Calculated properties

monoclinic CaV₂O₆ (C2/m, #12), +0.5% strain applied along the [001] axis
functional: DFT (r2SCAN)
static dielectric constant: 11.1
experiment: unstrained CaV2O6 (C2/m): static permittivity 10.2 (ceramic, microwave frequency)

trigonal CsK₂I₃ (P3̄m1, #164)
functional: DFT-PBEsol
static dielectric constant: 5.5

Ga3AlP2As2 (R3m), +2% biaxial strain in the (11-20) plane
functional: DFT-PBEsol
remark: doubtful
static dielectric constant: 13.8

orthorhombic Rb₂MgI₃Cl (Immm, #71)
functional: DFT (r2SCAN)
static dielectric constant: 9.1

LiScPb2O6 (R3)
functional: DFT (r2SCAN)
static dielectric constant: 17.8

orthorhombic Cs₂AgTaSe₄ (Fddd, #70), +1% strain applied along the [010] axis
functional: DFT-PBEsol
static dielectric constant: 7.5

monoclinic BaSrCdB₂O₆ (Cm, #8)
functional: DFT-PBEsol
static dielectric constant: 13.3

rhombohedral Ge₅HfN₈ (R3̄m, #166)
functional: DFT-PBEsol
remark: doubtful
static dielectric constant: 26.5

monoclinic Ca₂Cu₄Te₃Se (Cm, #8)
functional: DFT-PBEsol
remark: doubtful
static dielectric constant: 16.3

monoclinic Rb₂PbCd₂Se₄ (C2/m, #12), +3% strain applied along the [010] axis
functional: DFT-PBEsol
static dielectric constant: 23.4

rhombohedral BeCd₄SSe₄ (R3m, #160)
functional: DFT (r2SCAN)
static dielectric constant: 10.3

RbBeCl3 (Cmc21), +0.8% uniaxial strain along [001]
functional: DFT-PBEsol
static dielectric constant: 5.8

orthorhombic PbSi₄C₅ (Imm2, #44)
functional: DFT-PBEsol
remark: doubtful
static dielectric constant: 12.6

gurimite (Ba₃V₂O₈), P = 4 GPa
functional: DFT (r2SCAN)
static dielectric constant: 16.1
experiment: Ba3V2O8 (R-3m) at ambient pressure: static permittivity 11.3 (polycrystal, microwave dielectric measurement)

PInO3 (Cmc21)
functional: r2SCAN+D3(BJ)-ATM
static dielectric constant: 10.5

orthorhombic La₂Y₂O₄TeSe (Amm2, #38), biaxially strained by +2% in the (001) plane
functional: DFT-PBEsol
static dielectric constant: 35.4

tetragonal LiCuSc₂Se₄ (I4̄2m, #121), under +1.8% shear between [100] and [001]
functional: DFT (r2SCAN)
static dielectric constant: 9.0

tetragonal AgLiHgSiS₄ (I4̄, #82)
functional: DFT-PBEsol
static dielectric constant: 11.7

orthorhombic CsBrF₂ (Pnnm, #58), under biaxial strain of +1.5% in the (010) plane, other dimensions fixed
functional: DFT (r2SCAN)
static dielectric constant: 5.3

monoclinic KNa₃SiCN₄ (Cm, #8)
functional: DFT-PBEsol
remark: doubtful
static dielectric constant: 18.0

tetragonal Na₂InGaS₄ (I4̄2m, #121)
functional: DFT (LDA)
static dielectric constant: 7.5

α-Si₃N₄
functional: DFT (r2SCAN)
static dielectric constant: 7.7
experiment: static permittivity 7.68 (α, CVD, at 35 GHz, density 3.15 g/cm3)

tetragonal CsRbInGaO₄ (I4̄, #82), P = 3 GPa
functional: DFT (r2SCAN)
static dielectric constant: 9.8

tetragonal Al₅P₂AsN₂ (I4̄m2, #119)
functional: DFT (r2SCAN)
static dielectric constant: 11.3

monoclinic LaHSe₂ (P2₁/m, #11)
functional: DFT (r2SCAN)
static dielectric constant: 11.3

MgCd3Zn3S7 (R3m)
functional: DFT-PBEsol
static dielectric constant: 9.2

monoclinic LiTa₂NbO₈ (C2, #5)
functional: DFT (r2SCAN)
static dielectric constant: 27.8

AgLi4NBr2 (R-3m)
functional: DFT-PBEsol
remark: doubtful
static dielectric constant: 12.4

trigonal Ba₃SnTi₂O₉ (P3̄m1, #164)
functional: DFT-PBEsol
static dielectric constant: 159.8

RbAlSe2 (I4/mcm)
functional: DFT-PBEsol
static dielectric constant: 7.8

gittinsite (CaZrSi₂O₇)
functional: r2SCAN+D3(BJ)
static dielectric constant: 10.8

tetragonal Cs₂TeCl₄Br₂ (I4/mmm, #139)
functional: DFT (r2SCAN)
static dielectric constant: 7.1